Q: What does SCAN give for L10 ZnPt?
A: The mean atomic volume is 13.8 Å³/atom.
In the lab, it shows a volume of 14.40 Å³/atom (diffraction).

Task: estimate the MACE-MPA-0 (machine-learned potential) result for monoclinic BaB2S4 [Cc, No. 9] ((100) in-plane biaxial strain of +1.2%).
Answer: elastic strain energy 1.073 meV atom⁻¹ and average in-plane stress (tensile positive) 0.645 GPa

Q: What does LDA give for tetragonal Li2BiSbO6 [P4/m, No. 83] (remark: doubtful: the gap is so narrow that the bands may be inverted)?
A: The reciprocal of the direction-averaged inverse hole effective mass is 1.544 m_e.

Task: estimate the CHGNet 0.3.0 (machine-learned potential) result for tetragonal Mo5As4 [I4/m, No. 87] ([100]–[001] shear strain: +3.38%).
Answer: elastic strain energy 1.087 meV atom⁻¹ and shear component of the stress tensor 0.607 GPa

Q: What does PET-OMAD-S (machine-learned potential) give for Ga2Al3NP4 [Cm]?
A: The mean atomic volume is 17.9 Å³/atom.

Q: What does HSE06@PBE give for a sheet of GeSe (-2% biaxial strain in its plane) (remark: doubtful: the k-points may have missed a band edge, or a crossing of bands)?
A: The calculated bandgap energy is 0.99 eV.

Q: What does PBEsol give for trigonal BeCdZnSe3 [P3m1, No. 156]?
A: The θ_D from elastic constants is 259.7 K.

Task: estimate the r2SCAN result for rock-salt CaS [Fm-3m].
Answer: temperature of fusion (T_fus) 2672 K
In the lab, it shows a melting point of 2525 °C (cubic).

Task: estimate the SevenNet-0 (machine-learned potential) result for titanium dioxide-II.
Answer: mean atomic volume 10.5 Å³/atom
In experiments on TiO2 (P42/mnm), the volume is 10.41 Å³/atom (diffraction).

Task: estimate the r2SCAN result for rock-salt ZrN [Fm-3m] (+1.5% biaxial strain in the (110) plane).
Answer: mean atomic volume 12.3 Å³/atom
Measurements on unstrained ZrN (Fm-3m) find a volume of 11.99 Å³/atom (diffraction).

Q: What does SevenNet-l3i5 (machine-learned potential) give for Sc3GaAl4O12 [R3]?
A: The G_VRH is 97.38 GPa, the E_VRH is 250.0 GPa, the elastic stiffness c11 is 361.7 GPa, the elastic stiffness c12 is 166.0 GPa, the elastic stiffness c13 is 105.7 GPa and the elastic stiffness c33 is 282.3 GPa.

Task: estimate the PET-OMAD-S (machine-learned potential) result for elpasolite cesium silver indium chloride.
Answer: mean atomic volume 28.0 Å³/atom
In the lab, it shows a volume of 28.68 Å³/atom (213 K, diffraction).

Task: estimate the PBE+D3(BJ) result for hexagonal WSSe [P-6m2, No. 187] ((0001) in-plane biaxial strain of -2.4%) (remark: without LO-TO splitting).
Answer: top zone-centre optical mode 440 cm-1
In experiments on WSSe (P3m1), the highest zone-centre phonon is 422 cm⁻¹ (film, 1 layer, 10 K, Raman).

Task: estimate the PBEsol result for a 2D sheet of AlNbAs2Br2.
Answer: a-axis length 3.575 angstrom, lattice parameter b 6.281 angstrom, average distance from each atom to its closest neighbor 2.523 angstrom and z_max − z_min of the atomic positions 3.332 angstrom

Task: estimate the PBEsol result for 1T-rhodium ditelluride [P-3m1, No. 164] ((0001) in-plane biaxial strain of +2.4%).
Answer: relative change in the (0001) interplanar spacing -2.581 %

Task: estimate the PBE result for hexagonal GaAs (gallium arsenide) [P6_3/mmc, No. 194] (at p = 12 GPa).
Answer: DOS at E_F 0.372 states/eV per atom